Computed values

crystal & space group & measured & method & result \\
\hline
MoWSe4 & P-6m2, No. 187 & Mo0.5W0.5Se2 (monolayer, P63/mmc): optical gap = 1.63 eV (monolayer, 12 K, photoluminescence) & HSE06@PBE & calculated band gap 1.32 eV \\
AlInMgO4 & Imma, No. 74 & - & HSE06@PBE & calculated smallest direct gap 4.278 eV \\